Calculated properties

Calculations on Ga4 S2 Se1 Te1 (space group No. 156) (+1.6% biaxial strain in the (0001) plane) with PET-MAD-S 1.6+D3(BJ) (machine-learned potential) yield an atomic volume of 24.7 Å3/atom.

Calculations on WMoO<sub>6</sub> (space group Pmm2, no. 25) with DFT-PBE yield a cell parameter a of 3.779 Å, a unit-cell parameter b of 7.507 Å, a c of 4.066 Å, a ρ<sub>calc</sub> of 5.410 g/cm^3, a ⟨d<sub>NN</sub>⟩ of 1.814 Å and a shortest W nearest-neighbour distance of 1.745 Å.

Calculations on KBaFe4As4 (space group C2/m) (+0.75% biaxial strain in the (100) plane) with MACE-MPA-0 (machine-learned potential) yield an E(ε) − E(0) of 0.626 meV atom⁻¹ and a direction-averaged in-plane stress σ<sub>ip</sub> (positive for tension) of 0.678 GPa.

With MACE-MPA-0 (machine-learned potential), we obtain for Si<sub>2</sub>GeP<sub>4</sub> (space group P2<sub>1</sub>/m, no. 11) a lowest ω<sub>opt</sub>(Γ) (< 0 if imaginary) of -104.1 cm⁻¹.

Calculations on SrCaRu2O6 (space group I-42m) (at 8 GPa) with DFT-PBEsol yield a net magnetic moment μ of 0.28 Bohr magnetons per atom.

Calculations on fluorite-type CoSi2 (space group Fm-3m) (at 4 GPa) with rSCAN yield a density of electronic states g(E) within roughly 0.2 eV on either side of the Fermi level of 0.317 states/eV per atom and a mean magnitude of the group velocity on the Fermi surface of 7.917 10⁵ m/s.

With PW91, we obtain for CoCuAl<sub>4</sub> (space group P4/mmm, no. 123) (remark: doubtful: it includes the strain energy of another functional's geometry) a formation energy of -0.24 eV/atom.

With DFT-PBE, we obtain for Ti<sub>3</sub>Nb<sub>3</sub>Al<sub>2</sub>C<sub>4</sub> (space group P3m1, no. 156) a density of electronic states g(E) within roughly 0.4 eV on either side of the Fermi level of 0.361 states/eV per atom.

Calculations on purple plague (AuAl2) (space group Fm-3m) with DFT (LDA) yield a density of electronic states g(E) within roughly 0.2 eV on either side of the Fermi level of 0.297 states/eV per atom and a mean magnitude of the group velocity on the Fermi surface of 11.04 10⁵ m/s.

Calculations on VF2Cl (space group P4/mmm) (+1% biaxial strain in the (110) plane) with DFT-PBE yield a strain component in the direction normal to (110) of -0.899 %.

With PET-OMAD-S (machine-learned potential), we obtain for Ir2GaAs (space group P-6m2) (remark: without LO-TO splitting) a top zone-centre optical mode of 225 cm⁻¹.

Calculations on HfGeSi<sub>2</sub>O<sub>8</sub> (space group P2, no. 3) with DFT-r2SCAN yield a ρ<sub>calc</sub> of 5.888 g/cm^3, a ⟨d<sub>NN</sub>⟩ of 1.812 Å, a cell parameter a of 5.178 Å, a unit-cell parameter b of 5.216 Å, a c of 5.187 Å and a β (conventional cell) of 118.8 °.

With PET-MAD-S 1.6 (machine-learned potential), we obtain for CdSb<sub>2</sub> (space group Pna2<sub>1</sub>, no. 33) an atomic volume of 35.7 Å3/atom.

With SevenNet-l3i5 (machine-learned potential), we obtain for tetragonal SiS2 (space group I-42d) (-1.5% uniaxial strain along [100]) an atomic volume of 23.1 Å3/atom. As measured, unstrained SiS2 (I-42d) has a volume of 21.34 Å³/atom (diffraction).

With DFT-PBEsol, we obtain for antiperovskite Sc<sub>3</sub>AlC an atomic volume of 17.9 Å3/atom.

With optB88-vdW, we obtain for La<sub>2</sub>YAl<sub>3</sub>O<sub>9</sub> (space group P4/mmm, no. 123) a calculated energy gap of 3.34 eV.

With HSE06@PBE, we obtain for a two-dimensional (2D) nanosheet of GaS a calculated smallest direct gap of 3.628 eV.

With PBE0, we obtain for PbS (space group P6<sub>3</sub>/mmc, no. 194) (remark: doubtful: the run may have ended in a false, metastable or unconverged electronic or spin state) a calculated smallest direct gap of 0.188 eV. Experiment gives PbS (rocksalt, Fm-3m) a smallest direct gap of 0.41 eV (300 K).

With DFT (LDA), we obtain for Mg<sub>3</sub>Zn<sub>5</sub>O<sub>8</sub> (space group Pm, no. 6) an atomic volume of 11.5 Å3/atom.

With PBE+D3(BJ), we obtain for Hg4GaVO8 (space group F222) a calculated smallest direct gap of 0.858 eV.

With Tersoff (force field), we obtain for Ge<sub>3</sub>Si (space group C2/m, no. 12) (uniaxial strain ε = +3% along [001]) an atomic volume of 22.3 Å3/atom.

Calculations on HfWN2 (space group P-6m2) with DFT-PBEsol yield a C13 of 222.8 GPa, a C33 of 446.1 GPa, a C44 of 167.8 GPa, a Voigt-Reuss-Hill Poisson ratio ν<sub>VRH</sub> of 0.280, a polycrystalline longitudinal elastic wave velocity v<sub>l</sub> of 5.962 km s⁻¹ and a transverse elastic wave velocity in the polycrystal of 3.296 km s⁻¹.

With DFT-PBE, we obtain for TiCoGe (space group P-62m, no. 189) (+2.4% isotropic strain within the (11-20) plane) a net magnetic moment μ of 0.05 Bohr magnetons per atom.

Calculations on MnFe2CoNi8 (space group Pmm2) (+1.2% uniaxial strain along [010]) with RPBE yield a density of electronic states g(E) within roughly 0.4 eV on either side of the Fermi level of 0.790 states/eV per atom, a degree of spin polarisation around E<sub>F</sub> of -41.53 % and a maximum site-projected spin moment of 3.389 μB.

Calculations on MgZnO<sub>2</sub> (space group Pmc2<sub>1</sub>, no. 26) (uniaxial strain ε = +2% along [100]) with DFT-PBEsol yield an E(ε) − E(0) of 1.765 meV atom⁻¹ and a uniaxial stress (tension positive) of 2.342 GPa.

Calculations on Ti<sub>3</sub>Sn (space group Pm-3m, no. 221) with DFT-PBE yield a Voigt-Reuss-Hill Poisson ratio ν<sub>VRH</sub> of 0.363.

With DFT-PBEsol, we obtain for GeSiO4 (space group C2) a calculated smallest direct gap of 4.081 eV.

With DFT-PBEsol, we obtain for SnSiGe<sub>2</sub> (space group P-4m2, no. 115) an atomic volume of 24.6 Å3/atom.

With optB88-vdW, we obtain for Pt<sub>3</sub>Zn<sub>5</sub> (space group Pmm2, no. 25) ((001)-plane biaxial strain: +1.5%, cell clamped out of plane) a density of electronic states g(E) within roughly 0.2 eV on either side of the Fermi level of 0.342 states/eV per atom.

With PET-OMAD-S+D3(BJ) (machine-learned potential), we obtain for a two-dimensional (2D) nanosheet of Ga<sub>2</sub>TeSe a formation energy of -0.27 eV/atom.

With HSE06@PBE, we obtain for InGaAl4P6 (space group C222, #21) (-0.75% uniaxial strain along [010]) a calculated energy gap of 2.28 eV.

Calculations on Na<sub>6</sub>CTe (space group P-6m2, no. 187) with DFT-PBE yield a calculated energy gap of 0.00 eV.